With PET-OMAD-S+D3(BJ) (machine-learned potential), we obtain for ordered Cd₀.₅Hg₀.₅BrI (P4̄m2, No. 115) (+1% uniaxial deformation along [110]) an energy relative to the unstrained cell of 0.120 meV/atom and a uniaxial stress, positive in tension of 0.120 GPa.

Calculations on FeNiO₂ (Imma, No. 74) with PET-OMat-S (machine-learned potential) yield a volume of 10.0 Å³/atom.

With PW91, we obtain for L12 Ni3Fe (Pm-3m) a magnetic moment of 1.18 μB/atom. As measured, it has a saturation moment per atom of 1.2 μB (Cu3Au type, 0 K, ordered state).

Calculations on Ca2LaNbO6 (Pmm2) with MACE-MPA-0 (machine-learned potential) yield a volume of 17.6 Å³/atom.

Calculations on InGaPAs (P3m1) (+1% biaxial strain in the (0001) plane) with PBE yield a strain normal to the (0001) plane of -0.409 %.

Calculations on MgO (Fm-3m) (+1.2% biaxial strain in the (001) plane) with PBE yield a computed band gap of 4.32 eV. In experiments on unstrained MgO (rock-salt, Fm-3m), the band gap is 7.8 eV (approximate).

Calculations on HfZr₂TaMo₂ (Imm2, No. 44) (+1.5% equibiaxial strain in (001)) with SevenNet-l3i5 (machine-learned potential) yield an energy relative to the unstrained cell of 4.396 meV/atom and a mean in-plane stress, positive in tension of 2.307 GPa.

With PBEsol, we obtain for ordered Hf₀.₅Ti₀.₅O₂ (P2₁, No. 4) a volume of 10.5 Å³/atom.

With HSE06@PBE, we obtain for BN (F-43m) (at 6 GPa) a computed smallest direct gap of 10.62 eV. When BN (hexagonal layered, P63/mmc) is measured, the smallest direct gap is 6.36 eV (film, 300 K, photocurrent excitation spectroscopy).

With MACE-MPA-0 (machine-learned potential), we obtain for Hg₂Zn₅S₆Se (R3m, No. 160) (-2.25% equibiaxial strain in (0001)) a volume of 21.8 Å³/atom.

With PBE, we obtain for wurtzite ZnO (P63mc) (at 5 GPa) a change in volume of -3.501 %.

With PBEsol, we obtain for AuCuSn₂ (P3m1, No. 156) (-2% uniaxial deformation along [0001]) a density of states within about 0.4 eV of the Fermi level of 0.331 states/eV per atom.

Calculations on HfO₂ (P4₂/nmc, No. 137) (-2.4% equibiaxial strain in (001)) with PBEsol yield an energy relative to the unstrained cell of 25.63 meV/atom and a mean in-plane stress, positive in tension of -15.97 GPa.

Calculations on MnPtCu (P3m1) with PBE (remark: not the ground state) yield a formation energy of -0.05 eV/atom.

With PBEsol, we obtain for PbGeZrTiO₆ (Pmm2, No. 25) (fixed SnPbZrTiO₆ cell) a hole mass (harmonic mean over directions) of 0.697 m_e.

Calculations on Ba₂NaRuO₆ (Fm3̄m, No. 225) with PBE yield a density of 5.692 g/cm³, a mean distance to the nearest neighbour of 2.143 Å, a lattice constant a of 8.326 Å and a mean distance from the Ru site to its 6 nearest neighbours of 1.894 Å.

With PET-MAD-S 1.6 (machine-learned potential), we obtain for AlLi (P6̄m2, No. 187) (fixed AlZn cell) (remark: without LO-TO splitting) a highest zone-center phonon of 434 cm-1.

Calculations on HfVSe₄ (P2/m, No. 10) with PBE+D3(BJ) yield a largest spin moment on one atom of 1.235 μB.

Calculations on NiPd₂Zn (P4/mmm, No. 123) (fixed NiCu₂Zn cell) with AM05 yield a magnetic moment of 0.12 μB/atom.

With MACE-MPA-0 (machine-learned potential), we obtain for Sc₅Al₂N₇ (C2/m, No. 12) a formation energy of -1.68 eV/atom.

With PBE, we obtain for InPb2NbO6 (P4/mmm) an electron effective mass of 0.44 m_e.

With r2SCAN, we obtain for Zn₃S₂Se (P3m1, No. 156) ((0001)-plane biaxial strain: +4.5%, cell clamped out of plane) an electron effective mass of 0.16 m_e.

Calculations on LiNiGaCl₆ (P3̄1c, No. 163) (fixed LiPdGaCl₆ cell) with r2SCAN yield a mean distance to the nearest neighbour of 2.425 Å and a mean distance from the Ni site to its 6 nearest neighbours of 2.476 Å.

With PBE, we obtain for NaScTe₂ (I4/mcm, No. 140) (under 1 GPa) a hole mass (harmonic mean over directions) of 0.543 m_e.

With WC, we obtain for NbFeSb (F4̄3m, No. 216) a bulk modulus of 182 GPa.

With SCAN, we obtain for Sr₂Mn₂O₅ (P4/mmm, No. 123) (Cmmm symmetry prior to relaxation) (remark: not the ground state) a magnetic moment of 0.76 μB/atom.

Calculations on ZrTiH2 (Pmmm) (-1% biaxial strain in the (010) plane) with LAK yield a density of states within about 0.2 eV of the Fermi level of 0.450 states/eV per atom and a mean Fermi velocity of 3.375 10⁵ m/s.

Calculations on AgMo₃ (P4/mmm, No. 123) with EAM (force field) (remark: doubtful: it relaxed to a cell whose proportions differ from the given one's by over 8%) yield a shear modulus (Hill average) of 94.08 GPa, a Young's modulus (Hill average) of 245.5 GPa, an elastic constant C11 of 349.5 GPa, an elastic constant C12 of 151.6 GPa, an elastic constant C13 of 155.3 GPa and an elastic constant C33 of 274.6 GPa.

With PBE, we obtain for CuCr2S4 (C2/m) (remark: not the ground state) a volume of 15.3 Å³/atom. As measured, CuCr2S4 (Fd-3m) has a volume of 16.86 Å³/atom (diffraction).

Calculations on a nanosheet of CdSMoO₆ with LDA yield an electron affinity of 6.16 eV.

Calculations on In2SbBi (R3m) (+0.8% biaxial strain in the (0001) plane) with PBE+D3(BJ) yield an energy relative to the unstrained cell of 1.088 meV/atom and a mean in-plane stress, positive in tension of 0.574 GPa.

Calculations on NbTi5C2N2 (C2) (+2% biaxial strain in the (001) plane) with r2SCAN yield a longest distance from N to its first shell of neighbours of 2.169 Å and a strain normal to the (001) plane of -1.241 %.